Simulation summary

When BiAuSb (C2) is calculated with r²SCAN, the E_f is 0.00 eV atom⁻¹.
We ran r²SCAN on RuSr2H4 (I4/mmm) and found that its mean atomic volume is 15.0 Å³/atom.
We ran r²SCAN on Cr2CuO4 (I41/amd) and found that its mass per unit volume is 5.47 g/cm³, its energy above the convex hull of competing phases is 4 meV per atom and its cohesive energy is 5.13 eV atom⁻¹. As measured, it has a density of 5.4 g/cm³ (tetragonal, 298 K).
We ran PBE on IrRhTi6 (P2/m) (NSP calculation) and found that its E_f is -0.49 eV atom⁻¹.
We ran r2SCAN+U on BiNiReO6 (Cc) and found that its maximum local magnetic moment is 1.67 μ_B, its saturation magnetisation μ_0M_s is 0.00 T and its E(lowest non-FM order) − E(FM) is -5 meV per magnetic atom.
We ran r2SCAN+rVV10 on ZrSc2As2Se2 (P21/m) and found that its E_f is -1.58 eV atom⁻¹.
We ran r²SCAN on SnCrRb2Te4 (I222) and found that its E_f is -0.68 eV atom⁻¹.
We ran vdW-DF3-opt2 on Sr2SeI2 (P-3m1) and found that its mass per unit volume is 4.43 g/cm³ and its energy above the convex hull of competing phases is 22 meV per atom.
When VTa2CAs (Cmcm) is calculated with r²SCAN, the net spin moment is 0.00 μ_B/atom.
We ran PBE on MgSi4B2 (Cmcm) and found that its E_f is 0.07 eV atom⁻¹.
When Ta2AuS6 (C2/m) is calculated with rev-vdW-DF2, the E_f is -0.78 eV atom⁻¹.
We ran r2SCAN+rVV10 on CoF3 (Imma) and found that its mean atomic volume is 15.2 Å³/atom. As measured, CoF3 (R-3c) has a volume of 12.09 Å³/atom (diffraction).
When Rh3Sm (R-3m) is calculated with PBE, the bulk modulus B0 is 160 GPa.
We ran r2SCAN+U on PdFeAgF6 (Pmma) and found that its mass per unit volume is 4.81 g/cm³ and its energy above the convex hull of competing phases is 60 meV per atom.
We ran r2SCAN+rVV10 on SnIn2AuP3 (P3m1) and found that its mass per unit volume is 5.69 g/cm³, its energy above the convex hull of competing phases is 83 meV per atom and its cohesive energy is 3.49 eV atom⁻¹.
When AlRbCl4 (Pnma) is calculated with r²SCAN, the mass per unit volume is 2.30 g/cm³, the energy above the convex hull of competing phases is -113 meV per atom and the cohesive energy is 3.64 eV atom⁻¹.
When 1T-ZrS2 (P-3m1) is calculated with r²SCAN, the net spin moment is 0.00 μ_B/atom.
We ran r2SCAN+rVV10 on LuCsI2Cl2 (C2/c) and found that its mean atomic volume is 41.2 Å³/atom.
When ZrPbBa2O5 (Imm2) is calculated with HSE06, the calculated energy gap is 3.77 eV.
When InLa2I2 (P-3m1) is calculated with r2SCAN+rVV10, the mean atomic volume is 38.9 Å³/atom.
We ran PBE on LaCo2Ir3 (P6/mmm) and found that its mean atomic volume is 16.6 Å³/atom.
When LiPF6 (R-3) is calculated with PBE, the mean atomic volume is 12.0 Å³/atom.
When RbScF4 (P4/mbm) is calculated with r2SCAN+rVV10, the E_f is -3.90 eV atom⁻¹.
When SnLi2O3 (C2/c) is calculated with r²SCAN, the bulk modulus B0 is 112 GPa.
We ran r²SCAN on V2La3N6 (I4/mmm) (NSP calculation) and found that its mass per unit volume is 6.58 g/cm³, its cohesive energy is 6.07 eV atom⁻¹ and its DOS at the Fermi level is 0.249 per eV per atom.
We ran r²SCAN on NaKO (I4122) and found that its mass per unit volume is 2.35 g/cm³, its energy above the convex hull of competing phases is 273 meV per atom and its cohesive energy is 2.58 eV atom⁻¹.
We ran r2SCANh on LiCsTe (P4/nmm) and found that its calculated min. direct gap is 3.23 eV and its mass per unit volume is 4.18 g/cm³.
We ran HSE06 on MoCr3Li4O8 (R-3m) and found that its mass per unit volume is 4.70 g/cm³ and its energy above the convex hull of competing phases is 45 meV per atom.
We ran r²SCAN on Au4KSi (Cmcm) and found that its E_f is -0.18 eV atom⁻¹.
When SnRaLi2S4 (I-42m) is calculated with r²SCAN, the net spin moment is 0.00 μ_B/atom.
We ran rev-vdW-DF2 on rhombohedral Sb2Te3 (R-3m) and found that its calculated energy gap is 0.00 eV. Measurements on it find a band gap of 0.3 eV (300 K).
When cubic HoH2 is calculated with r²SCAN, the mass per unit volume is 8.17 g/cm³, the energy above the convex hull of competing phases is -27 meV per atom and the DOS at the Fermi level is 0.20 per eV per atom. Experimentally, HoH2 (Fm-3m) has a density of 8.04 g/cm³ (fluorite).